Simulation summary

Crystal, Symmetry, Case, Method, Remark, Result, experiment
scandium gold germanide ScAuGe, P6₃mc, biaxially strained by +1% in the (11-20) plane, DFT-r2SCAN, -, cell parameter a 4.348 angstrom; length of lattice vector c 6.985 angstrom; theoretical density 9.222 g/cm3; mean distance to the closest neighbouring atom 2.681 angstrom; smallest first-neighbour distance of germanium 2.600 angstrom; maximum distance from Ge to its first-shell neighbors 3.301 angstrom, unstrained ScAuGe (P63mc): a = 4.308 Å (Guinier powder X-ray diffraction)
Ag-Cu-Sn compound Ag₂CuSn, Pmm2, -, PET-MAD-S 1.6 (machine-learned potential), -, cell volume per atom 17.3 Å³ per atom, -
potassium lanthanum zirconium oxide KLaZr₂O₆, I-42m, at p = 4.5 GPa, DFT (LDA), -, cell parameter a 5.603 angstrom; length of lattice vector c 8.281 angstrom; theoretical density 5.831 g/cm3; mean distance to the closest neighbouring atom 2.155 angstrom, -
Pt-Au-Ag compound Pt₂AuAg, P2/m, -, DFT (LDA), -, cell volume per atom 15.5 Å³ per atom, -
ordered Ge₁.₅Si₁.₅N₄, C2, biaxially strained by -1.2% in the (010) plane, DFT-PBE, -, maximum distance from Ge to its first-shell neighbors 1.874 angstrom; perpendicular strain ε⊥ along the (010) normal 1.276 %, -
TiCoSi, P-62m, -1.2% biaxial strain in the (11-20) plane, PET-OMat-S (machine-learned potential), -, ΔE vs. the undeformed cell 3.721 meV/atom; avg. in-plane stress (+ = tension) -3.856 GPa, -
SrAg₄PSb, R3m, -, PET-OMat-S (machine-learned potential), -, formation energy -0.28 eV/atom, -
ordered Sc₀.₂₅Ga₀.₅Al₀.₂₅N, Pm, -, PET-OMAD-S+D3(BJ) (machine-learned potential), without LO-TO splitting, ω_max(Γ) 749 cm^-1, -
Zn₇S₂Se₅, R3m, uniaxial strain ε = +0.75% along [0001], Stillinger-Weber (force field), -, cell volume per atom 22.0 Å³ per atom, -
SrPSe3, P21/c, -, WC, -, calculated band-gap energy 2.18 eV, -
RuNi3Si8, C2/m, -, DFT-PBEsol, -, cell volume per atom 13.4 Å³ per atom, -
yttrium manganese tin germanide YMn₆Sn₄Ge₂, P6/mmm, -, optB86b-vdW, -, average DOS within approximately ±0.4 eV of the Fermi level 0.602 states/eV per atom; spin polarization P close to the Fermi level -9.64 %; largest local spin magnetic moment μ_spin 2.170 Bohr magnetons, "ordered moment 2.19 μB (hexagonal, Ge on 2c, single crystal, for Mn, 1.5 K, single-crystal neutron diffraction)"
neodymium cobalt oxide Nd₂CoO₄, I4/mmm, -, CHGNet 0.3.0 (machine-learned potential), -, cell volume per atom 13.3 Å³ per atom, -
WSSe, -, nanosheet, PET-MAD-S 1.6 (machine-learned potential), -, average in-plane Young's modulus of the sheet 126.5 N/m, -
stannite CuZn₂InS₄, I-42m, -, DFT-PBEsol, -, cell volume per atom 20.0 Å³ per atom, -
Zn5S4Se, I-4m2, -1.2% biaxial strain in the (001) plane, mBJ, -, calculated band-gap energy 3.37 eV, -
ordered Hg₀.₂₅Zn₀.₇₅S, P3m1, biaxially strained by +2% in the (10-10) plane, DFT-PBEsol, -, length of lattice vector c 13.08 angstrom; theoretical density 5.162 g/cm3; mean distance to the closest neighbouring atom 2.365 angstrom; smallest first-neighbour distance of mercury 2.520 angstrom; maximum distance from Hg to its first-shell neighbors 2.531 angstrom; perpendicular strain ε⊥ along the (10-10) normal -1.849 %, -
cubic CaTiO3, Pm-3m, -1% biaxial strain in the (001) plane, DFT-r2SCAN, -, ΔE vs. the undeformed cell 3.074 meV/atom; avg. in-plane stress (+ = tension) -4.399 GPa, -
ordered Ba₀.₅Sr₀.₅ZrO₃, Amm2, uniaxial strain ε = -1.2% along [001], DFT (LDA), -, harmonic mean of the directional hole effective masses 1.229 m0, -
MoTiSe3Te, P21/m, -, r2SCAN+rVV10, doubtful: it includes the strain energy of another functional's geometry, formation energy -0.90 eV/atom, -
lead zirconium tin oxide Pb₂ZrSnO₆, Amm2, "-3% biaxial strain parallel to (100), zero out-of-plane strain", PBE0@PBE, -, calculated band-gap energy 4.57 eV, -
willemite-II silicon nitride, -, at p = 20 GPa, DFT-HSE06, -, calculated minimum vertical band gap 5.897 eV, "Si3N4 (cubic spinel, Fd-3m) at ambient pressure: band gap 4.8 eV (powder, soft X-ray absorption and emission spectroscopy)"
Sn4Ge3, C2/m, +1.2% biaxial strain in the (010) plane, DFT-PBE, -, average DOS within approximately ±0.2 eV of the Fermi level 0.497 states/eV per atom; avg. in-plane stress (+ = tension) 0.390 GPa, -
cesium ruthenium platinum fluoride Cs₄RuPtF₁₂, P-3m1, -, HSE06+D3(BJ), -, largest local spin magnetic moment μ_spin 1.241 Bohr magnetons, -
delafossite-type copper tantalum nitride, -, biaxially strained by +1.2% in the (0001) plane, DFT-r2SCAN, -, cell parameter a 3.180 angstrom; length of lattice vector c 17.33 angstrom; theoretical density 8.945 g/cm3; mean distance to the closest neighbouring atom 1.914 angstrom; smallest first-neighbour distance of nitrogen 1.849 angstrom; maximum distance from N to its first-shell neighbors 1.849 angstrom, "unstrained CuTaN2 (R-3m): a = 3.136, c = 17.438 Å (powder)"
strontium zirconium tin oxide Sr₂ZrSnO₆, P4/mbm, -, DFT-PBE, -, lowest q = 0 optical phonon frequency ν_opt (minus sign if imaginary) -76.90 cm^-1; mean high-frequency relative permittivity 4.453; mean long-wavelength refractive index 2.110; linear birefringence (e-ray index minus o-ray index) 0.033, -
lithium bismuth tin oxide LiBiSn₂O₆, P4/mmm, -, DFT-r2SCAN, doubtful, harmonic mean of the directional hole effective masses 1.585 m0, -
HfSi3O8, Fmm2, -, DFT-PBEsol, without LO-TO splitting, ω_max(Γ) 1179 cm^-1, -
ordered Cd₀.₅Hg₀.₅S₀.₇₅Se₀.₂₅, Pmm2, -, PET-MAD-S 1.6+D3(BJ) (machine-learned potential), -, bulk modulus K 57 GPa, -
rock-salt TlCl, Fm-3m, -, DFT-r2SCAN, -, static εr 18.6, "TlCl (phase not stated): static permittivity 31.9 (298 K, static field)"
ordered NaTa₀.₅Nb₀.₅O₃, R3, -, MACE-MPA-0 (machine-learned potential), -, elastic stiffness c44 47.40 GPa; Poisson's ratio from the Hill-averaged bulk and shear moduli 0.278; polycrystalline longitudinal sound velocity 5.805 km/s; S-wave velocity of the polycrystalline material 3.219 km/s; ΘD (elastic) 461.1 K, -
titanium molybdenum selenide TiMoSe₄, P-6m2, -, PBE+D3(BJ), -, theoretical density 6.268 g/cm3; mean distance to the closest neighbouring atom 2.540 angstrom; cell parameter a 3.356 angstrom; length of lattice vector c 12.49 angstrom; average nearest-neighbor distance at the 6-coordinate Ti site 2.537 angstrom, -